Relaxed structures from a DFT study of Pt on La's site in La2O3 (Ia-3)

They can include metastable forms and reference structures, such as a clean host or a free molecule. Learned potentials proposed many of the starting structures, and made any amorphous part.

A periodic cell (La31O48Pt, charge +4, net moment 3 μB), relaxed in DD-RSH-CAM:
80
Lattice="0 0 -11.3787 0 11.3787 0 11.3787 0 0" pbc="T T T"
O 7.256 4.235 -10.199
O 1.585 7.284 -10.174
O 9.938 9.927 -10.198
O 10.23 1.576 -9.955
O 1.138 4.216 -9.952
O 3.214 1.316 -9.861
O 6.793 7.343 -9.928
O 7.134 1.207 -9.826
O 4.227 4.398 -9.81
O 9.887 6.86 -9.79
O 4.431 10.229 -9.59
O 1.78 10.362 -9.297
La 5.774 2.889 -8.834
La 11.314 8.428 -8.794
La 2.515 5.694 -8.541
La 8.231 5.668 -8.535
La 8.918 11.375 -8.542
Pt 3.185 0.061 -8.418
La 0.066 2.838 -8.265
La 5.777 8.498 -8.256
O 1.735 1.075 -7.435
O 4.478 1.228 -7.436
O 9.916 4.475 -7.307
O 4.227 6.988 -7.286
O 7.127 10.177 -7.259
O 6.814 4.034 -7.174
O 10.209 9.779 -7.152
O 1.124 7.174 -7.137
O 3.386 10.193 -6.993
O 9.922 1.429 -6.898
O 1.603 4.168 -6.895
O 7.269 7.137 -6.904
La 5.813 0.027 -5.657
La 2.872 2.464 -5.731
La 8.586 3.151 -5.715
La 11.362 5.621 -5.692
La 5.698 5.698 -5.684
La 8.555 8.836 -5.688
La 0.053 11.305 -5.707
La 2.742 8.078 -5.635
O 7.277 1.419 -4.588
O 4.126 4.201 -4.569
O 9.818 7.142 -4.518
O 1.633 9.883 -4.497
O 1.226 1.575 -4.307
O 4.271 1.147 -4.189
O 10.197 4.069 -4.243
O 7.154 4.51 -4.151
O 4.522 7.255 -4.216
O 6.856 9.815 -4.226
O 1.465 6.824 -4.122
O 9.963 10.218 -4.131
La 5.698 2.862 -3.204
La 11.376 8.511 -3.166
La 2.553 0.001 -2.86
La 3.204 5.678 -2.868
La 8.855 5.683 -2.866
La 8.236 11.374 -2.871
La 0.002 2.863 -2.57
La 5.701 8.516 -2.519
O 9.952 1.146 -1.587
O 1.457 4.544 -1.594
O 7.142 6.865 -1.571
O 6.857 1.556 -1.465
O 4.518 4.124 -1.488
O 10.191 7.3 -1.47
O 4.28 10.22 -1.501
O 1.242 9.789 -1.361
O 1.614 1.482 -1.201
O 9.819 4.234 -1.19
O 4.09 7.203 -1.12
O 7.281 9.953 -1.113
La 11.337 0.089 -0.097
La 2.731 3.295 -0.074
La 8.549 2.55 -0.014
La 5.697 5.669 -0.022
La 11.353 5.733 -0.038
La 8.561 8.204 -0.014
La 2.909 8.87 -0.032
La 5.83 11.342 -0.034

A periodic cell (La31O48Pt, charge +2, net moment 1 μB), relaxed in DD-RSH-CAM:
80
Lattice="0 0 -11.3787 0 11.3787 0 11.3787 0 0" pbc="T T T"
La 0.057 0.092 -11.354
La 2.776 3.199 -11.374
La 8.55 8.22 -11.359
La 2.883 8.963 -11.306
O 7.248 4.241 -10.203
O 1.591 7.225 -10.188
O 9.914 9.952 -10.197
O 3.633 1.313 -9.939
O 10.211 1.6 -9.913
O 1.135 4.155 -9.932
O 6.781 7.351 -9.903
O 7.128 1.197 -9.813
O 4.211 4.468 -9.799
O 9.903 6.898 -9.77
O 4.493 10.148 -9.684
O 1.796 10.394 -9.557
La 5.672 2.829 -8.855
La 0.049 8.551 -8.838
Pt 3.224 0 -8.537
La 8.896 -0.001 -8.537
La 2.505 5.69 -8.536
La 8.195 5.69 -8.536
La 0.05 2.827 -8.235
La 5.673 8.55 -8.217
O 1.796 0.988 -7.518
O 4.494 1.23 -7.388
O 9.903 4.481 -7.303
O 4.211 6.911 -7.275
O 7.128 10.182 -7.26
O 6.782 4.027 -7.169
O 10.211 9.779 -7.159
O 1.135 7.224 -7.141
O 3.629 10.067 -7.135
O 9.914 1.426 -6.876
O 1.59 4.155 -6.884
O 7.247 7.138 -6.869
La 2.883 2.417 -5.768
La 8.55 3.159 -5.713
La 5.67 5.692 -5.694
La 11.37 5.65 -5.689
La 2.776 8.179 -5.698
La 8.54 8.844 -5.69
La 0.057 11.287 -5.718
La 5.734 11.366 -5.693
O 7.245 1.418 -4.59
O 4.103 4.187 -4.564
O 9.815 7.146 -4.513
O 1.593 9.885 -4.463
O 1.206 1.564 -4.341
O 4.243 1.137 -4.183
O 10.194 4.089 -4.242
O 4.508 7.281 -4.232
O 6.853 9.796 -4.221
O 7.148 4.507 -4.133
O 1.466 6.849 -4.134
O 9.951 10.224 -4.137
La 5.675 2.852 -3.205
La 0.003 8.525 -3.152
La 2.527 0 -2.847
La 8.211 0.001 -2.847
La 3.184 5.69 -2.847
La 8.855 5.689 -2.847
La 0.002 2.854 -2.542
La 5.674 8.527 -2.489
O 9.951 1.154 -1.557
O 1.466 4.529 -1.561
O 7.148 6.873 -1.561
O 6.852 1.583 -1.473
O 4.508 4.098 -1.462
O 10.193 7.29 -1.451
O 4.243 10.242 -1.51
O 1.205 9.814 -1.354
O 1.594 1.494 -1.231
O 9.816 4.232 -1.18
O 4.103 7.192 -1.129
O 7.246 9.961 -1.105
La 5.733 0.013 0
La 8.54 2.535 -0.004
La 5.671 5.687 -0.001
La 11.37 5.729 -0.006

A periodic cell (La31O48Pt, charge +1), relaxed in DD-RSH-CAM:
80
Lattice="0 0 -11.3787 0 11.3787 0 11.3787 0 0" pbc="T T T"
La 5.678 0.055 -11.364
La 2.792 3.178 -11.359
La 8.542 8.229 -11.352
La 0.084 0.092 -11.33
La 2.881 8.974 -11.291
O 7.249 4.238 -10.213
O 1.593 7.217 -10.196
O 9.912 9.958 -10.197
O 3.698 1.382 -10.06
O 10.218 1.597 -9.904
O 1.128 4.15 -9.924
O 6.78 7.346 -9.907
O 7.137 1.196 -9.818
O 4.208 4.492 -9.796
O 9.9 6.897 -9.771
O 4.537 10.142 -9.676
O 1.804 10.358 -9.59
La 5.653 2.817 -8.873
La 0.068 8.566 -8.85
Pt 3.297 0.001 -8.537
La 8.891 0 -8.534
La 2.499 5.689 -8.538
La 8.183 5.69 -8.536
La 0.067 2.813 -8.223
La 5.65 8.559 -8.202
O 1.804 1.025 -7.486
O 4.538 1.235 -7.396
O 9.9 4.483 -7.3
O 4.206 6.885 -7.275
O 7.135 10.181 -7.256
O 6.781 4.033 -7.165
O 10.218 9.781 -7.169
O 1.129 7.228 -7.149
O 3.688 9.999 -7.017
O 9.913 1.421 -6.875
O 1.594 4.163 -6.876
O 7.249 7.142 -6.859
La 2.882 2.404 -5.782
La 8.542 3.149 -5.721
La 5.669 5.693 -5.692
La 11.37 5.655 -5.686
La 2.79 8.204 -5.713
La 8.546 8.856 -5.687
La 0.082 11.285 -5.743
La 5.682 11.326 -5.707
O 7.236 1.417 -4.587
O 4.107 4.191 -4.565
O 9.806 7.146 -4.513
O 1.574 9.888 -4.445
O 1.196 1.563 -4.345
O 4.228 1.133 -4.18
O 10.184 4.089 -4.246
O 4.512 7.284 -4.226
O 6.85 9.781 -4.22
O 7.151 4.505 -4.133
O 1.442 6.84 -4.11
O 9.945 10.224 -4.138
La 5.675 2.844 -3.217
La 11.377 8.524 -3.152
La 2.515 0.001 -2.847
La 8.196 0 -2.848
La 3.173 5.689 -2.846
La 8.853 5.689 -2.846
La 11.375 2.853 -2.543
La 5.673 8.536 -2.477
O 9.943 1.153 -1.554
O 1.44 4.537 -1.585
O 7.15 6.875 -1.561
O 6.851 1.598 -1.474
O 4.512 4.096 -1.468
O 4.227 10.247 -1.512
O 10.184 7.29 -1.448
O 1.196 9.815 -1.35
O 1.573 1.492 -1.248
O 9.807 4.232 -1.18
O 4.106 7.188 -1.129
O 7.237 9.963 -1.108
La 8.545 2.525 -0.006
La 5.668 5.686 -0.002
La 11.371 5.724 -0.007

A periodic cell (La31O48Pt, net moment 1 μB), relaxed in DD-RSH-CAM with forces of up to 0.18 eV/Å left:
80
Lattice="0 0 -11.3787 0 11.3787 0 11.3787 0 0" pbc="T T T"
La 5.686 5.713 -11.363
La 8.538 8.202 -11.354
La 2.946 8.931 -11.349
La 5.728 11.284 -11.327
O 4.026 1.306 -10.164
O 7.243 4.205 -10.228
O 1.603 7.265 -10.175
O 4.842 9.467 -10.152
O 9.901 9.923 -10.202
O 10.186 1.628 -9.927
O 1.138 4.154 -9.931
O 6.947 7.177 -9.903
O 7.154 1.162 -9.794
O 4.208 4.485 -9.824
O 1.711 10.821 -9.788
O 9.969 6.881 -9.733
La 5.679 2.839 -8.894
La 0.013 8.534 -8.848
Pt 2.854 0.696 -8.715
La 2.501 5.683 -8.523
La 8.197 5.671 -8.536
La 8.901 11.375 -8.542
La 11.37 2.845 -8.231
La 5.674 8.533 -8.176
O 4.186 1.642 -7.421
O 1.517 1.006 -7.336
O 9.92 4.482 -7.282
O 4.212 6.762 -7.277
O 7.197 10.227 -7.296
O 6.825 4.016 -7.16
O 1.136 7.247 -7.159
O 10.224 9.762 -7.156
O 9.852 1.443 -6.865
O 1.544 4.195 -6.864
O 7.291 7.108 -6.839
O 4.398 9.626 -6.499
La 2.826 2.516 -5.691
La 8.543 3.15 -5.684
La 5.689 5.654 -5.691
La 11.362 5.688 -5.685
La 2.876 8.155 -5.663
La 8.534 8.858 -5.692
La 0.016 11.306 -5.69
La 5.668 11.298 -5.733
O 7.282 1.459 -4.53
O 4.103 4.187 -4.535
O 9.798 7.153 -4.507
O 1.58 9.883 -4.499
O 1.145 1.566 -4.28
O 4.221 1.165 -4.189
O 10.206 4.112 -4.229
O 4.555 7.193 -4.19
O 6.874 9.815 -4.235
O 7.157 4.499 -4.104
O 1.448 6.808 -4.074
O 9.941 10.205 -4.123
La 5.692 2.809 -3.192
La 0.017 8.525 -3.157
La 8.2 0.007 -2.856
La 2.521 11.37 -2.864
La 3.201 5.679 -2.834
La 8.862 5.689 -2.839
La 11.375 2.859 -2.529
La 5.698 8.532 -2.518
O 9.933 1.205 -1.6
O 7.151 6.861 -1.569
O 4.247 10.237 -1.617
O 6.852 1.554 -1.47
O 4.514 4.087 -1.453
O 1.47 4.53 -1.545
O 10.201 7.281 -1.442
O 1.177 9.83 -1.43
O 1.6 1.507 -1.242
O 9.814 4.254 -1.155
O 4.091 7.175 -1.167
O 7.311 9.909 -1.167
La 0.061 0.081 -0.003
La 8.517 2.51 -0.026
La 2.805 3.187 -0.01
La 0.01 5.727 -0.009

A periodic cell (La31O48Pt, charge -1), relaxed in DD-RSH-CAM:
80
Lattice="0 0 -11.3787 0 11.3787 0 11.3787 0 0" pbc="T T T"
La 0.025 5.679 -11.374
La 11.366 11.346 -11.362
La 5.721 11.363 -11.362
La 2.845 3.122 -11.324
La 2.788 8.93 -11.313
O 7.272 4.231 -10.216
O 1.596 7.104 -10.209
O 9.696 9.899 -10.215
O 4.209 1.373 -10.098
O 1.226 10.012 -9.997
O 10.219 1.577 -9.933
O 1.195 4.098 -9.924
O 6.836 7.273 -9.929
O 4.481 9.825 -9.87
O 7.218 1.191 -9.83
O 4.24 4.484 -9.791
O 9.898 6.816 -9.816
La 5.725 2.827 -8.872
La 11.358 8.527 -8.87
La 8.867 -0.001 -8.533
La 2.523 5.688 -8.533
La 8.19 5.687 -8.533
Pt 4.256 11.377 -8.533
La 11.357 2.849 -8.195
La 5.724 8.548 -8.194
O 4.24 6.889 -7.274
O 4.48 1.551 -7.195
O 9.898 4.56 -7.249
O 7.219 10.183 -7.237
O 1.226 1.365 -7.069
O 6.834 4.103 -7.136
O 1.193 7.277 -7.142
O 10.218 9.798 -7.133
O 4.209 10.003 -6.968
O 9.697 1.476 -6.85
O 1.597 4.272 -6.858
O 7.273 7.145 -6.851
La 2.787 2.445 -5.752
La 5.723 0.014 -5.705
La 11.367 0.029 -5.706
La 8.536 3.202 -5.677
La 0.026 5.694 -5.691
La 5.671 5.699 -5.678
La 2.843 8.254 -5.743
La 8.544 8.871 -5.675
O 1.598 9.926 -4.554
O 7.266 1.482 -4.515
O 4.108 4.235 -4.52
O 9.813 7.141 -4.525
O 1.177 1.567 -4.156
O 10.236 4.109 -4.214
O 4.51 7.304 -4.247
O 6.826 9.805 -4.229
O 4.237 1.147 -4.141
O 7.144 4.537 -4.095
O 1.492 6.874 -4.133
O 9.887 10.195 -4.078
La 5.661 2.84 -3.194
La 0.015 8.544 -3.196
La 2.511 0 -2.843
La 3.176 5.687 -2.845
La 8.887 5.689 -2.845
La 8.182 11.376 -2.843
La 0.017 2.833 -2.492
La 5.663 8.533 -2.493
O 9.887 1.182 -1.611
O 1.492 4.504 -1.555
O 7.144 6.837 -1.59
O 6.827 1.571 -1.458
O 10.237 7.264 -1.473
O 1.177 9.806 -1.531
O 4.237 10.226 -1.547
O 4.511 4.074 -1.44
O 9.811 4.234 -1.164
O 4.106 7.14 -1.169
O 7.265 9.894 -1.171
O 1.596 1.45 -1.131
La 8.545 2.504 -0.011
La 5.67 5.678 -0.007
La 8.537 8.174 -0.012

A periodic cell (La31O48Pt, charge -2, net moment 1 μB), relaxed in DD-RSH-CAM:
80
Lattice="0 0 -11.3787 0 11.3787 0 11.3787 0 0" pbc="T T T"
La 5.694 5.696 -11.36
La 5.679 11.336 -11.329
O 4.391 1.684 -10.575
O 7.27 4.212 -10.234
O 1.591 7.132 -10.23
O 9.82 9.909 -10.224
O 4.756 9.493 -10.14
O 10.182 1.631 -9.948
O 1.143 4.12 -9.921
O 6.926 7.209 -9.915
O 1.445 10.081 -9.923
O 7.195 1.121 -9.785
O 4.211 4.557 -9.797
O 9.947 6.833 -9.805
La 5.655 2.779 -8.902
La 11.365 8.48 -8.853
La 2.508 5.685 -8.541
La 8.181 5.684 -8.541
Pt 1.677 11.374 -8.541
La 8.908 11.373 -8.541
La 11.365 2.888 -8.23
La 5.654 8.588 -8.179
O 9.947 4.535 -7.276
O 4.212 6.81 -7.286
O 7.195 10.247 -7.299
O 1.445 1.288 -7.159
O 6.926 4.159 -7.167
O 1.142 7.248 -7.161
O 10.181 9.738 -7.134
O 9.82 1.458 -6.859
O 4.756 1.874 -6.942
O 1.591 4.237 -6.853
O 7.271 7.157 -6.849
O 4.391 9.684 -6.506
La 5.679 0.032 -5.754
La 2.927 2.523 -5.691
La 8.531 3.179 -5.706
La 0.021 5.683 -5.685
La 5.695 5.673 -5.722
La 2.882 8.2 -5.692
La 8.508 8.864 -5.691
La 11.377 11.334 -5.666
O 7.323 1.486 -4.501
O 4.12 4.231 -4.516
O 9.8 7.142 -4.524
O 1.574 9.9 -4.522
O 1.153 1.552 -4.215
O 10.217 4.105 -4.235
O 4.552 7.225 -4.214
O 6.902 9.804 -4.208
O 4.23 1.174 -4.068
O 7.165 4.526 -4.119
O 1.459 6.842 -4.089
O 9.943 10.207 -4.112
La 5.713 2.827 -3.173
La 0.012 8.528 -3.178
La 3.209 5.683 -2.852
La 8.876 5.685 -2.852
La 2.512 11.373 -2.852
La 8.199 11.373 -2.852
La 0.012 2.84 -2.525
La 5.714 8.541 -2.531
O 9.943 1.16 -1.591
O 1.458 4.527 -1.614
O 7.164 6.842 -1.584
O 4.229 10.193 -1.635
O 6.902 1.564 -1.496
O 4.552 4.143 -1.489
O 10.218 7.262 -1.468
O 1.152 9.815 -1.489
O 1.573 1.466 -1.182
O 9.8 4.226 -1.18
O 4.119 7.137 -1.188
O 7.323 9.882 -1.202
La 11.376 0.033 -0.037
La 8.508 2.504 -0.011
La 2.881 3.167 -0.013
La 0.02 5.685 -0.018
La 8.532 8.189 0.001
La 2.927 8.845 -0.013

A periodic cell (La31O48Pt, charge -3), relaxed in DD-RSH-CAM:
80
Lattice="0 0 -11.3787 0 11.3787 0 11.3787 0 0" pbc="T T T"
La 5.691 5.705 -11.355
La 0.03 0.027 -11.35
La 5.684 11.332 -11.328
O 4.408 1.69 -10.584
O 7.269 4.217 -10.233
O 1.606 7.103 -10.243
O 9.787 9.907 -10.239
O 4.779 9.48 -10.148
O 10.137 1.669 -9.957
O 1.43 10.015 -9.992
O 1.156 4.113 -9.92
O 6.933 7.207 -9.91
O 7.19 1.115 -9.783
O 4.221 4.555 -9.793
O 9.948 6.834 -9.817
La 5.662 2.775 -8.902
La 0.014 8.53 -8.855
La 2.512 5.683 -8.542
La 8.198 5.684 -8.542
Pt 1.429 11.374 -8.541
La 8.928 11.374 -8.541
La 0.012 2.838 -8.227
La 5.66 8.593 -8.179
O 9.948 4.535 -7.265
O 4.22 6.811 -7.289
O 7.19 10.252 -7.301
O 6.933 4.162 -7.172
O 1.157 7.254 -7.162
O 1.43 1.355 -7.09
O 10.136 9.698 -7.127
O 4.779 1.888 -6.935
O 7.27 7.151 -6.851
O 9.788 1.46 -6.843
O 1.607 4.264 -6.838
O 4.408 9.679 -6.497
La 5.684 0.037 -5.756
La 2.912 2.509 -5.702
La 8.539 3.18 -5.706
La 0.023 5.684 -5.695
La 5.692 5.664 -5.726
La 2.885 8.205 -5.696
La 8.51 8.863 -5.687
La 0.03 11.339 -5.733
O 7.325 1.488 -4.494
O 4.13 4.238 -4.505
O 9.797 7.137 -4.522
O 1.584 9.898 -4.532
O 1.156 1.549 -4.189
O 10.223 4.105 -4.231
O 4.56 7.225 -4.217
O 6.896 9.815 -4.205
O 4.234 1.171 -4.068
O 7.166 4.529 -4.117
O 1.466 6.844 -4.093
O 9.941 10.199 -4.114
La 5.711 2.822 -3.176
La 0.014 8.541 -3.186
La 3.211 5.684 -2.852
La 8.882 5.684 -2.852
La 2.505 11.374 -2.852
La 8.217 11.373 -2.851
La 0.014 2.828 -2.519
La 5.713 8.544 -2.529
O 9.941 1.17 -1.589
O 1.465 4.525 -1.612
O 7.166 6.838 -1.586
O 4.233 10.195 -1.635
O 6.896 1.554 -1.499
O 4.561 4.143 -1.486
O 10.224 7.262 -1.472
O 1.157 9.818 -1.516
O 1.583 1.47 -1.172
O 9.796 4.231 -1.182
O 4.129 7.131 -1.199
O 7.324 9.88 -1.209
La 8.51 2.505 -0.015
La 2.884 3.164 -0.007
La 0.024 5.682 -0.009
La 8.538 8.187 0.001
La 2.911 8.857 0

A periodic cell (La31O48Pt, charge +4, net moment 3 μB), relaxed in HSE06 with forces of up to 0.20 eV/Å left:
80
Lattice="0 0 -11.3787 0 11.3787 0 11.3787 0 0" pbc="T T T"
La 2.905 8.902 -11.361
O 7.246 4.24 -10.198
O 1.597 7.27 -10.178
O 9.922 9.938 -10.198
O 3.306 1.239 -9.874
O 10.223 1.594 -9.937
O 1.137 4.191 -9.944
O 6.777 7.362 -9.92
O 7.128 1.208 -9.818
O 4.222 4.426 -9.804
O 9.89 6.871 -9.776
O 4.481 10.24 -9.628
O 1.785 10.385 -9.331
La 5.75 2.89 -8.859
La 11.35 8.469 -8.806
La 8.905 0.001 -8.536
La 2.516 5.693 -8.537
La 8.216 5.684 -8.532
Pt 3.18 11.376 -8.498
La 0.042 2.848 -8.26
La 5.743 8.509 -8.226
O 1.767 1.011 -7.489
O 4.435 1.159 -7.482
O 9.906 4.484 -7.312
O 4.22 6.95 -7.281
O 7.125 10.19 -7.254
O 6.787 4.02 -7.172
O 10.209 9.774 -7.151
O 1.126 7.192 -7.137
O 3.48 10.13 -7.136
O 9.925 1.43 -6.885
O 1.602 4.149 -6.888
O 7.257 7.145 -6.885
La 2.865 2.47 -5.718
La 8.576 3.146 -5.716
La 11.369 5.631 -5.687
La 5.685 5.695 -5.684
La 2.75 8.125 -5.661
La 8.561 8.83 -5.684
La 0.05 11.291 -5.711
La 5.795 11.364 -5.641
O 7.269 1.411 -4.594
O 4.103 4.193 -4.569
O 9.821 7.143 -4.517
O 1.626 9.891 -4.481
O 1.217 1.583 -4.324
O 4.263 1.143 -4.196
O 10.196 4.074 -4.241
O 4.516 7.276 -4.224
O 6.853 9.808 -4.224
O 7.149 4.509 -4.145
O 1.472 6.835 -4.127
O 9.968 10.223 -4.128
La 5.693 2.863 -3.198
La 0.01 8.513 -3.147
La 8.252 0.001 -2.864
La 3.188 5.689 -2.857
La 8.848 5.688 -2.857
La 2.554 -0.001 -2.849
La 0.009 2.865 -2.563
La 5.691 8.524 -2.512
O 9.963 1.147 -1.572
O 1.469 4.539 -1.579
O 7.136 6.871 -1.567
O 6.864 1.578 -1.475
O 4.513 4.113 -1.475
O 10.193 7.3 -1.463
O 4.272 10.236 -1.501
O 1.237 9.793 -1.343
O 1.612 1.485 -1.212
O 9.821 4.238 -1.181
O 4.077 7.219 -1.107
O 7.282 9.964 -1.12
La 5.82 11.374 -0.054
La 11.371 0.092 -0.041
La 8.555 2.557 -0.013
La 2.745 3.254 -0.044
La 5.682 5.684 -0.014
La 11.366 5.74 -0.026
La 8.561 8.22 0.001

A periodic cell (La31O48Pt, charge +3, net moment 2 μB), relaxed in HSE06:
80
Lattice="0 0 -11.3787 0 11.3787 0 11.3787 0 0" pbc="T T T"
La 0.059 0.086 -11.354
La 8.574 8.223 -11.363
La 2.885 8.935 -11.327
O 7.253 4.237 -10.188
O 1.604 7.229 -10.188
O 9.91 9.948 -10.2
O 3.39 1.273 -9.871
O 10.213 1.603 -9.918
O 1.137 4.169 -9.935
O 6.783 7.362 -9.91
O 7.124 1.194 -9.812
O 4.223 4.436 -9.792
O 9.907 6.893 -9.768
O 4.455 10.186 -9.66
O 1.727 10.391 -9.563
La 5.721 2.855 -8.838
La 0.047 8.544 -8.827
Pt 3.143 0.002 -8.539
La 8.899 0.001 -8.536
La 2.515 5.69 -8.537
La 8.223 5.688 -8.536
La 0.046 2.835 -8.247
La 5.722 8.521 -8.236
O 1.728 1.003 -7.523
O 4.456 1.186 -7.409
O 9.907 4.486 -7.302
O 4.223 6.944 -7.279
O 7.124 10.183 -7.261
O 6.781 4.015 -7.161
O 10.213 9.775 -7.155
O 3.361 10.108 -7.208
O 1.136 7.21 -7.137
O 9.911 1.43 -6.871
O 1.605 4.152 -6.884
O 7.254 7.142 -6.885
La 5.796 0.012 -5.658
La 2.884 2.444 -5.746
La 8.574 3.156 -5.71
La 11.371 5.64 -5.688
La 5.686 5.695 -5.683
La 2.755 8.139 -5.663
La 8.557 8.831 -5.686
La 0.059 11.29 -5.72
O 7.273 1.416 -4.587
O 4.111 4.186 -4.57
O 9.819 7.144 -4.516
O 1.617 9.886 -4.47
O 1.216 1.571 -4.336
O 4.266 1.138 -4.187
O 10.203 4.081 -4.239
O 4.518 7.279 -4.226
O 6.858 9.808 -4.223
O 7.151 4.511 -4.131
O 1.476 6.84 -4.126
O 9.964 10.224 -4.132
La 5.69 2.858 -3.193
La 0.009 8.525 -3.143
La 2.546 0.001 -2.847
La 8.255 -0.001 -2.845
La 3.194 5.688 -2.846
La 8.857 5.69 -2.847
La 0.01 2.855 -2.551
La 5.691 8.521 -2.5
O 9.963 1.156 -1.563
O 1.475 4.539 -1.566
O 7.151 6.868 -1.56
O 6.857 1.572 -1.47
O 4.518 4.1 -1.467
O 10.204 7.298 -1.454
O 4.265 10.24 -1.507
O 1.216 9.806 -1.361
O 1.616 1.494 -1.224
O 9.819 4.235 -1.177
O 4.111 7.192 -1.125
O 7.271 9.963 -1.104
La 8.556 2.547 -0.007
La 2.757 3.238 -0.029
La 5.684 5.684 -0.009
La 11.371 5.737 -0.005
La 5.791 11.369 -0.035

A periodic cell (La31O48Pt, charge +5, net moment 4 μB), relaxed in DD-RSH-CAM:
80
Lattice="0 0 -11.3787 0 11.3787 0 11.3787 0 0" pbc="T T T"
La 5.685 5.676 -11.376
O 7.265 4.242 -10.192
O 1.59 7.287 -10.18
O 9.946 9.928 -10.215
O 10.236 1.572 -9.956
O 1.144 4.219 -9.959
O 3.192 1.308 -9.86
O 6.803 7.353 -9.919
O 7.135 1.21 -9.825
O 4.228 4.398 -9.805
O 9.89 6.861 -9.811
O 4.423 10.221 -9.591
O 1.775 10.353 -9.292
La 5.78 2.898 -8.829
La 11.31 8.424 -8.793
La 8.93 0.015 -8.562
La 2.534 5.705 -8.567
La 8.245 5.675 -8.528
Pt 3.179 0.052 -8.417
La 0.073 2.818 -8.283
La 5.757 8.499 -8.266
O 1.727 1.055 -7.433
O 4.46 1.239 -7.439
O 9.953 4.483 -7.294
O 4.23 6.99 -7.283
O 7.112 10.201 -7.272
O 6.829 4.05 -7.169
O 10.196 9.801 -7.172
O 1.124 7.148 -7.13
O 3.392 10.19 -6.987
O 9.934 1.431 -6.894
O 1.629 4.157 -6.906
O 7.295 7.164 -6.884
La 8.474 8.959 -5.761
La 5.787 0.062 -5.661
La 2.884 2.456 -5.736
La 8.591 3.152 -5.717
La 0.106 5.505 -5.724
La 5.704 5.706 -5.677
La 0.064 11.298 -5.719
La 2.734 8.081 -5.635
O 7.281 1.428 -4.586
O 4.117 4.214 -4.573
O 9.677 7.054 -4.631
O 1.648 9.896 -4.47
O 1.221 1.578 -4.314
O 4.271 1.166 -4.187
O 10.191 4.091 -4.228
O 4.503 7.259 -4.217
O 6.824 9.844 -4.243
O 7.159 4.509 -4.132
O 1.413 6.852 -4.109
O 9.966 10.13 -4.124
La 5.69 2.871 -3.193
La 0.094 8.595 -3.074
La 2.587 0.029 -2.859
La 3.202 5.68 -2.859
La 8.223 11.372 -2.865
La 8.805 5.59 -2.755
La 0.016 2.848 -2.57
La 5.694 8.514 -2.521
O 9.958 1.131 -1.591
O 1.454 4.538 -1.597
O 7.138 6.845 -1.55
O 6.859 1.555 -1.465
O 4.515 4.138 -1.485
O 10.177 7.277 -1.54
O 4.281 10.22 -1.498
O 1.239 9.771 -1.381
O 1.62 1.477 -1.206
O 9.812 4.217 -1.162
O 4.088 7.213 -1.112
O 7.274 9.947 -1.121
La 11.347 0.094 -0.084
La 2.737 3.293 -0.077
La 8.539 2.536 0
La 11.375 5.738 -0.035
La 8.566 8.208 -0.022
La 2.932 8.879 -0.008
La 5.827 11.345 -0.035

A periodic cell (La31O48Pt, charge +4, net moment 3 μB), relaxed in DD-RSH-CAM:
80
Lattice="0 0 -11.3787 0 11.3787 0 11.3787 0 0" pbc="T T T"
La 11.367 5.755 -11.373
La 8.594 8.235 -11.359
La 0.061 0.082 -11.338
La 2.859 8.917 -11.344
O 7.286 4.261 -10.167
O 1.604 7.218 -10.179
O 9.895 9.959 -10.189
O 3.218 1.208 -10.039
O 10.204 1.601 -9.913
O 1.147 4.194 -9.926
O 6.821 7.361 -9.901
O 7.096 1.218 -9.803
O 4.248 4.42 -9.8
O 9.921 6.909 -9.77
O 4.349 10.108 -9.713
O 1.62 10.343 -9.607
La 5.85 2.994 -8.886
La 0.055 8.55 -8.811
Pt 3.065 11.288 -8.643
La 8.903 0.01 -8.53
La 2.509 5.7 -8.53
La 8.285 5.723 -8.519
La 0.065 2.825 -8.251
La 5.766 8.487 -8.242
O 4.451 0.93 -7.667
O 1.762 1.046 -7.514
O 9.919 4.484 -7.284
O 4.239 6.978 -7.267
O 3.132 10.013 -7.236
O 7.083 10.205 -7.24
O 6.824 4.045 -7.15
O 1.133 7.181 -7.128
O 10.204 9.787 -7.142
O 9.922 1.429 -6.87
O 1.597 4.165 -6.86
O 7.276 7.155 -6.891
La 8.605 3.156 -5.697
La 11.358 5.638 -5.68
La 5.707 5.707 -5.669
La 8.589 8.833 -5.677
La 0.065 11.287 -5.733
La 2.784 2.508 -5.648
La 2.738 8.074 -5.617
La 5.884 11.343 -5.525
O 4.101 4.199 -4.564
O 7.306 1.404 -4.542
O 9.816 7.151 -4.514
O 1.644 9.895 -4.494
O 4.269 1.159 -4.251
O 1.203 1.607 -4.305
O 10.197 4.083 -4.222
O 4.536 7.262 -4.205
O 6.889 9.808 -4.193
O 7.151 4.507 -4.128
O 1.463 6.832 -4.104
O 9.978 10.224 -4.13
La 5.696 2.875 -3.191
La 0.009 8.532 -3.138
La 8.299 0.001 -2.802
La 3.205 5.699 -2.836
La 8.866 5.698 -2.838
La 2.544 11.376 -2.831
La 11.377 2.872 -2.522
La 5.697 8.51 -2.481
O 1.466 4.56 -1.571
O 7.158 6.872 -1.55
O 9.962 1.175 -1.545
O 6.859 1.564 -1.46
O 4.539 4.135 -1.479
O 10.205 7.307 -1.454
O 4.273 10.244 -1.528
O 1.219 9.83 -1.392
O 1.635 1.506 -1.2
O 9.816 4.239 -1.167
O 4.13 7.192 -1.116
O 7.276 9.966 -1.098
La 2.745 3.309 -0.065
La 5.803 11.357 -0.056
La 8.579 2.538 -0.011
La 5.703 5.72 -0.024
